## IrPtRh4Ni2Al8 in Imm2, -1.5% uniaxial strain along [001]
GGA-PBEsol results
volume: 13 Å³/atom

## Ba$_2$MgAgAl$_4$ in C2/m, +0.8% strain applied along the [010] axis
PET-OMat-S (machine-learned potential) results
volume: 29 Å³/atom

## ordered W$_{0.75}$Mo$_{0.25}$S$_2$ in Imm2, P = 4 GPa
DFT-LDA results
volume: 16 Å³/atom

## Ta$_3$SiC in Cmcm
GGA-PBEsol results
volume: 14 Å³/atom

## hcp tantalum metal
AM05 results
volume: 18 Å³/atom
lab value: Ta (P-421m): volume 18.44 Å³/atom (295 K, diffraction)

## gallium orthotantalate in Cmmm
GGA-PBEsol results
volume: 11 Å³/atom

## NpI3 in P63/m
AM05+U results
volume: 38 Å³/atom

## plutonium diselenide in P4/nmm
r²SCAN results
volume: 24 Å³/atom

## ordered AlAs$_{0.75}$Sb$_{0.25}$ in I$\bar{4}$2m
GGA-PBEsol results
volume: 24 Å³/atom

## trizirconium tetranitride in Pnma
HSEsol+SOC results
volume: 12 Å³/atom
lab value: Zr3N4 (I-43d): volume 10.94 Å³/atom (diffraction)

## Sr$_2$GeO$_2$Te$_2$ in C2/m, P = 3 GPa
r²SCAN results
volume: 22 Å³/atom

## Co$_2$HfZr$_2$S$_8$ in C2/m
GGA-PBEsol results
volume: 18 Å³/atom

## C$_{10}$H$_{12}$N$_2$O$_8$S$_2$ in P$\bar{1}$, +1% (001) biaxial strain
rVV10 results
volume: 10 Å³/atom
lab value: unstrained C10H12N2O8S2 (P-1): volume 10.53 Å³/atom (diffraction)

## La$_4$GeAsSe$_2$ in Imma, ordered Imma structure with 62% unlike-atom pairs
SevenNet-0 (machine-learned potential) results
volume: 29 Å³/atom

## Ba$_2$Ag$_4$Sn$_3$P in P$\bar{4}$m2
GGA-PBEsol results
volume: 25 Å³/atom

## melilite-type Sr$_2$MnGe$_2$OS$_6$, AFM stacking of FM (100) layers
r2SCAN+rVV10 results
volume: 23 Å³/atom
lab value: Sr2MnGe2OS6 (P-421m): volume 23.42 Å³/atom (293 K, diffraction)

## Li$_2$HgSiSe$_4$ in Fmm2
PET-OMAD-S (machine-learned potential) results
volume: 24 Å³/atom

## C7H8N4S in P21
MACE-MPA-0+D3(BJ) (machine-learned potential) results
volume: 11 Å³/atom
lab value: volume 10.49 Å³/atom (296 K, diffraction)

## MoRh6Ga in P4/mmm, -1.2% uniaxial strain along [100]
GGA-PBEsol results
volume: 14 Å³/atom

## L12 FePt$_3$ in Pm$\bar{3}$m, -0.8% (001) biaxial strain
SevenNet-0 (machine-learned potential) results
remark: not the ground state
volume: 15 Å³/atom
lab value: unstrained FePt3 (Pm-3m): volume 14.42 Å³/atom (diffraction)

## BeHg3S4 in P-43m
HSE results
volume: 22 Å³/atom

## CoAl$_5$ in P4/mmm
PET-OMat-S (machine-learned potential) results
volume: 15 Å³/atom

## La$_4$Bi$_3$Te in P2/c
MACE-MPA-0 (machine-learned potential) results
volume: 37 Å³/atom

## Cd6SSe2Te3 in Pmm2
PET-OMAD-S (machine-learned potential) results
volume: 30 Å³/atom